DFT results

Stillinger-Weber (force field) predicts that cubic GaN (3 GPa) (remark: without LO-TO splitting) has a highest-frequency Γ mode without LO–TO splitting of 877 cm⁻¹. Experiment gives GaN (F-43m) at ambient pressure a highest zone-centre phonon of 552 cm⁻¹.
EDIP (force field) gives 4H-SiC in P63mc, #186 (remark: without LO-TO splitting) a highest-frequency Γ mode without LO–TO splitting of 1093 cm⁻¹. Experiment gives SiC (3-layer polytype, F-43m) a highest zone-centre phonon of 795 cm⁻¹ (Raman).
PET-OMat-S (machine-learned potential) gives chalcopyrite ZnGeAs2 in I-42d (+1% uniaxial strain along [001]) (remark: without LO-TO splitting) a highest-frequency Γ mode without LO–TO splitting of 256 cm⁻¹. Experiment gives unstrained ZnGeAs2 (I-42d) a highest zone-centre phonon of 276 cm⁻¹ (room-temperature micro-Raman).
DFT (PBEsol) gives TiO2 in Fm-3m (on the lattice of HfO2) (remark: without LO-TO splitting) a highest-frequency Γ mode without LO–TO splitting of 458 cm⁻¹. Experiment gives unstrained TiO2 (rutile, P42/mnm) a highest zone-centre phonon of 826 cm⁻¹ (Raman-active B2g mode).